Na2LiN3O6 (space group Imm2, no. 44)
functional: DFT (PBE)
V/N: 12.9 A^3/atom

PdZnAl, (110)-oriented film, thickness ≈ 8 Å, Hg substituted for the outermost Zn
functional: DFT (PBEsol)
work function: 4.19 eV

NbMoCN (space group R3m), Sb substituting for Mo, 1 in 7
functional: DFT (LDA)
remark: doubtful: it includes the strain energy of another functional's geometry
substitutional energy: 4.10 eV

Cd2AsCl (space group P3m1, no. 156), (11-20) surface plane, film 6.7 angstroms in thickness
functional: DFT (PBEsol)
theoretical energy band gap: 0.99 eV

Ge5S2Te3 (space group Cm, no. 8), (010) surface plane, film 8.0 angstroms in thickness
functional: HSE06@PBE
theoretical energy band gap: 1.19 eV

NbC (niobium carbide) (space group P6_3/mmc, no. 194), (10-10) surface plane, film 21.6 angstroms in thickness
functional: DFT (r2SCAN)
density of states within about 0.2 eV of the Fermi energy: 0.429 states/eV per atom

Rb2PdC2 (space group P-3m1), (11-20) surface, 10.7 Å film
functional: DFT (PBE)
CBM depth below vacuum: 1.28 eV

A-type Lu2O3 (space group P-3m1), (0001) surface, 17.2 Å film
functional: DFT (PBEsol)
surface energy γ: 0.87 J/m²

Ga3AlO6 (space group Cm, no. 8), neutral Al-on-Ga antisite (site 1 of 3), supercell of 30 atoms
functional: DFT (PBEsol)
theoretical maximum bandgap in the neighbourhood of the Fermi energy: 2.719 eV
theoretical occupied-unoccupied gap: 2.719 eV
expt.: Al0.5Ga1.5O3 (alloy, monoclinic beta, C2/m): band gap = 5.15 eV (film, XPS energy loss onset)

MoB2, (11-20) film, about 11 Å thick, with W for the outermost Mo
functional: WC
density of states within about 0.2 eV of the Fermi energy: 0.476 states/eV per atom

NaZnSb (sodium zinc antimonide) (space group P4/nmm, no. 129), (100) surface plane, film 11.0 angstroms in thickness
functional: DFT (LDA)
theoretical energy band gap: 0.00 eV

Hf2TiS6 (space group C2/m, no. 12)
functional: DFT (PBE)
theoretical lowest direct bandgap: 0.502 eV

ScBN2 (space group Pmc2_1, no. 26)
functional: DFT (PBEsol)
theoretical energy band gap: 1.24 eV

HfMoZrTiO8 (space group P2, no. 3)
functional: PET-OMat-S (machine-learned potential)
Voigt–Reuss–Hill shear modulus: 42.06 GPa
polycrystalline Young's modulus (Hill): 116.5 GPa
highest phonon frequency at q = 0 for the cell used in the calculation: 749.3 1/cm
ΔH_mix relative to Hf2ZrTiO8 (C222) and Mo2ZrTiO8 (C222): 6.450 meV/atom
νH: 0.385
longitudinal sound speed in the polycrystalline material: 6.369 km s⁻¹

ThSiO4 (space group I41/amd)
functional: r2SCAN+D3(BJ)-ATM
V/N: 13.4 A^3/atom
expt.: volume = 13.45 Å³/atom (diffraction)

AuCu3-type LaTl3, Hg substituting for Tl, substitution level 1/24
functional: DFT (PBEsol)
cell length a: 4.786 Å
average of the 12 shortest interatomic distances from the doping site: 3.363 Å
volume change per atom: -0.278 %

B2CTe (space group P3m1), sheet, 5 layers
functional: rev-vdW-DF2
remark: doubtful: differences from other cells or methods may come from unequal k-meshes, smearings or other settings
average nearest-neighbor distance: 1.805 Å
thickness excluding van der Waals radii: 28.17 Å
average interlayer spacing: 6.263 Å

In3Al2P5 (space group I-4m2, no. 119), (100) surface plane, film 6.1 angstroms in thickness
functional: DFT (PBE)
remark: doubtful: it includes the strain energy of another functional's geometry
surface energy γ: 0.74 J/m²

SnGe3 (space group P6_3mc, no. 186), P substituting for Ge (next to 3 Ge and 1 Sn), substitution level 1/24
functional: PBE+D3(BJ)
remark: doubtful
total spin magnetic moment of the cell: 0.435 μ_B
largest atomic spin magnetic moment: 0.040 μ_B

LiC12 (space group P6/mmm, no. 191), ultrathin sheet, 2-layer
functional: PBE+D3(BJ)
energy of cleavage: 0.35 J/m²

TaNb2N3 (space group R32, no. 155), neutral vacancy on the Ta sublattice, -1% biaxial strain in the (0001) plane, 24-atom supercell
functional: hybrid DFT (HSE06)
remark: doubtful
total spin magnetic moment of the cell: 0.250 μ_B
largest atomic spin magnetic moment: 0.035 μ_B

TlVO3 (thallium metavanadate) (space group Pbcm, no. 57), (010) surface plane, film 21.9 angstroms in thickness
functional: AM05
theoretical energy band gap: 2.66 eV

Nb2Te3S, sheet
functional: hybrid DFT (HSE06)
remark: doubtful: this k-mesh is coarse for a metal
work function: 5.33 eV

CoTa2O6 (cobalt tantalate) (space group P4_2/mnm, no. 136), (001) surface plane, film 4.5 angstroms in thickness
functional: hybrid DFT (HSE06)
ionization potential (IP): 8.80 eV